Computed values

Task: estimate the MACE-MPA-0 (machine-learned potential) result for BeCd7S6Se2 (P3m1, #156) ((11-20) biaxial strain, ε = +1%).
Answer: volume 25.8 Å³/atom

Q: What does DFT-r2SCAN give for hexagonal dilithium peroxide (P63/mmc, #194) (uniaxial strain ε = -0.75% along [1-100])?
A: The volume is 7.9 Å³/atom.
Experiment gives unstrained LiO (P63/mmc) a volume of 8.47 Å³/atom (diffraction).

Q: What does TM give for barium titanium selenide (Pm-3m, #221)?
A: The volume is 25.4 Å³/atom.

Task: estimate the MACE-MPA-0 (machine-learned potential) result for Sr2Zr2N5 (P4/mmm).
Answer: volume 16.6 Å³/atom

Q: What does DFT-r2SCAN give for TiNaSe4 (P21/c, #14) ((010) biaxial strain, ε = +3%)?
A: The volume is 25.8 Å³/atom.
When unstrained TiNaSe4 (P21/c) is measured, the volume is 23.86 Å³/atom (diffraction).

Task: estimate the GFN1-xTB (tight binding) result for HgPb3Se4 (P4/mmm, #123).
Answer: volume 25.4 Å³/atom

Q: What does DFT-PBEsol give for Cr6HfP4 (P-6m2, #187)?
A: The volume is 12.1 Å³/atom.

Task: estimate the MS0 result for Cu2SrGeO4 (P3221, #154).
Answer: volume 13.1 Å³/atom